Simulation summary

tetragonal calcium titanium oxide (#140) (-1.5% [001] uniaxial strain) was studied in DFT (PBEsol), where its V/N equals 11 Å³ per atom. As measured, unstrained CaTiO3 (I4/mcm) has a volume of 11.76 Å³/atom (298 K, diffraction). Within HSE06 hybrid DFT, tetragonal V₂MoSi₂ (#127) is found to have a formation enthalpy of -0.5 eV atom⁻¹. Within HISS, SrPbO3 (R-3c) is found to have a V/N of 14 Å³ per atom. When SrPbO3 (Pnma) is measured, the volume is 14.54 Å³/atom (diffraction). monoclinic Th₂NAsO (#8) was studied in HSE06 hybrid DFT, where its D_calc equals 9.568 g/cm3, its nearest-neighbor distance averaged over all atoms equals 2.490 Å, its cell parameter a equals 13.96 Å, its lattice parameter b equals 8.083 Å, its lattice constant c equals 9.886 Å and its conventional-cell β equals 134.9 degrees. monoclinic Ti₂Nb₄Ni₉ (#12) was studied in HSE12s, where its density of states within about 0.4 eV of the Fermi energy equals 0.691 states/eV per atom. VAu2 (Immm) was studied in PET-OMat-S (machine-learned potential) (remark: not the ground state; doubtful: it relaxed to a cell whose proportions differ from the given one's by over 8%), where its polycrystalline shear modulus in the Voigt-Reuss-Hill approximation equals 38.50 GPa, its modulus of elasticity (Hill average) equals 104.9 GPa, its Poisson's ratio (Voigt–Reuss–Hill average) equals 0.362, its longitudinal sound velocity v_l (polycrystalline) equals 3.478 km s⁻¹, its v_t (polycrystal) equals 1.619 km s⁻¹ and its Debye temperature (elastic) equals 212.1 K. Within HSE06@PBE, cubic NaCaHfNbO₆ (#216) (keeping the NaSrHfNbO₆ lattice) is found to have a calculated energy band gap of 4.4 eV. α-TeVO4 (P21/c) (+1.5% biaxial strain in the (100) plane, other dimensions held) was studied in r2SCAN meta-GGA, where its calculated energy band gap equals 0.9 eV. Within HSE06 hybrid DFT, Nb2GaC (R-3m) (on the lattice of V2GaC) is found to have a density of states within about 0.2 eV of the Fermi energy of 0.283 states/eV per atom and a mean Fermi velocity ⟨v_F⟩ of 7.296 10⁵ m/s. Within LAK, tetragonal YTiZrIr₂ (#119) is found to have a density of states within about 0.2 eV of the Fermi energy of 0.814 states/eV per atom. monoclinic MgHg₂S₂Se (#5) was studied in rev-vdW-DF2 (remark: doubtful), where its electron band mass equals 0.36 mₑ. rhombohedral CaAl₂P₂ (#166) was studied in PET-OMAD-S (machine-learned potential) (remark: without LO-TO splitting), where its maximum zone-center phonon frequency (no LO-TO splitting) equals 421 cm^-1. Within HISS, a sheet of NpSO₅ is found to have a calculated energy band gap of 4.2 eV. hexagonal NaCuSe (#194) was studied in SevenNet-l3i5 (machine-learned potential), where its compression modulus equals 41 GPa. hexagonal La₃CuZrS₇ (#173) (-2.4% (101̄0) biaxial strain) was studied in DFT (PBEsol) (remark: doubtful), where its electron band mass equals 1.07 mₑ. orthorhombic Ga₂B₂NAs₃ (#38) was studied in optB88-vdW, where its formation enthalpy equals 0.2 eV atom⁻¹. tetragonal gallium bismide (GaBi) (#87) was studied in DFT (PBEsol), where its density of states within about 0.2 eV of the Fermi energy equals 0.479 states/eV per atom. Within EAM (force field), rhombohedral TaW₆Al (#166) is found to have a polycrystalline shear modulus in the Voigt-Reuss-Hill approximation of 110.9 GPa, a modulus of elasticity (Hill average) of 289.1 GPa, a single-crystal elastic constant C11 of 398.4 GPa, a single-crystal elastic constant C12 of 171.8 GPa, a single-crystal elastic constant C13 of 164.8 GPa and a single-crystal elastic constant C33 of 409.1 GPa. orthorhombic Ge₂PbC₂ (#46) was studied in DFT (PBEsol), where its density of states within about 0.2 eV of the Fermi energy equals 0.341 states/eV per atom. Ir5Ge2Si3 (P2/m) (at 4.5 GPa) was studied in r2SCAN meta-GGA, where its V/N equals 14 Å³ per atom. hexagonal Ga₄TeSe₃ (#186) (under uniaxial strain of +1.5% in the [11̄00] direction, other dimensions fixed) was studied in r2SCAN+D4, where its hole conductivity effective mass (directional harmonic mean) equals 0.222 mₑ. Within SG4, tetragonal Cd₂Hg₃Se₅ (#119) (remark: doubtful: it includes the strain energy of another functional's geometry) is found to have a formation enthalpy of -0.3 eV atom⁻¹. tetragonal K₂InH₅ (#123) was studied in HSE06 hybrid DFT, where its formation enthalpy equals -0.1 eV atom⁻¹. Within DFT (PBEsol), orthorhombic Nb₆Cr₅Ni (#71) (remark: without LO-TO splitting) is found to have a maximum zone-center phonon frequency (no LO-TO splitting) of 282 cm^-1.